Al₄AuSc₅ (space group P4/mmm) by LDA (remark: doubtful: it includes the strain energy of another functional's geometry) → E_f -0.54 eV per atom
Nb3Te (space group Pm-3n), S substituting for Te, 1 in 16 by r2SCAN → average DOS within approximately ±0.4 eV of the Fermi level 0.520 states/eV per atom
Nb6MoRu (space group I4/mmm), (100) surface, 9.1 Å film by HSE06 → calculated bandgap energy 0.00 eV
IrNdSi₃ (space group I4mm) by HSE06 → average DOS within approximately ±0.4 eV of the Fermi level 0.234 states/eV per atom, spin polarization near the Fermi level 0.82 %, largest on-site spin moment 3.026 μ_B
TaZr₃C₂N₂ (space group R-3m), neutral C vacancy defect (VC), 32-atom supercell, elemental reference states by PBEsol → formation energy 1.15 eV
orthorhombic magnesium silicon nitride, Cl dopant on a N site (ClN) (site 2 of 2), 1 out of 16 by RS-DDH → calculated widest DOS gap near the Fermi level E_F 2.921 eV, calculated energy gap between occupied and unoccupied states 2.731 eV [expt.: undoped MgSiN2 (wurtzite-type superstructure, orthorhombic, Pna21): band gap = 5.6 eV (powder, X-ray absorption and emission spectroscopy)]
Co3Ga4 (space group R-3m), (0001) surface, 12.8 Å film by PBEsol → surface energy γ 1.53 J/m²
BaSrSi (space group F-43m), (110) surface, 5.5 Å film by MS-B86bl → calculated bandgap energy 0.44 eV